Computed values

vdW-DF3-opt2 predicts that Pb2Nb2O3(SeO3)4 (space group C2/c) has a cell volume per atom of 16 A^3/atom. Experiment gives it a volume of 15.45 Å³/atom (293 K, diffraction). DFT-HSE06 gives TmFeO3 (space group Pnma) a static k value of 26. MS2 predicts that CaB6 (space group Pm-3m) has a shear modulus (isotropic average) of 90.8 GPa, an effective isotropic Young modulus Y of 229 GPa, an orientation-averaged Poisson's ratio of 0.259, a c11 of 465 GPa, a c12 of 4.5 GPa and a c13 of 4.5 GPa. When it is measured, the Young's modulus is 452 GPa (CaB6 type). rev-vdW-DF2 gives CaI2 (space group P-3m1) a cell volume per atom of 40 A^3/atom. vdW-DF3-opt2 predicts that Mg10Si3O18H4 (space group Pnn2) has a bulk modulus B0 of 144 GPa. Experiment gives Mg10Si3O18H4 (superhydrous phase B, Pnnm) a bulk modulus of 132.2 GPa (300 K, Birch-Murnaghan fit, pressure derivative fixed at 5.8, in situ X-ray diffraction). r²SCAN+rVV10 gives D024 Pd3Ti (space group P63/mmc) a crystal cohesive energy of 5.23 eV/atom. SCAN gives CrPdO2 delafossite a cell volume per atom of 11 A^3/atom. vdW-DF3-opt2 gives scacchite (MnCl2) a spin moment per Mn atom of 4.31 μB. r²SCAN0 gives Heusler MnRu2Si (space group Fm-3m) a lattice parameter a of 5.876 angstrom. In the lab, MnRu2Si (Fm-3m) shows a = 5.887 Å (L21, 298 K). r²SCAN+D4 gives InAs a c33 of 84.2 GPa, a c44 of 38.9 GPa and a c66 of 38.9 GPa. Experiment gives it a C44 of 39.59 GPa (zinc blende, 300 K). LC-ωPBE gives PbVO3Cl (space group Pnma) (on the r2SCAN+rVV10 structure) a theoretical direct gap Eg^dir of 8.45 eV. Experimentally, it has a band gap of 2.25 eV (powder, diffuse reflectance). DFT-HSE06 gives W2BiErO9 (space group Pnma) (remark: 4f levels left out) a theoretical VBM–CBM gap of 4.2 eV.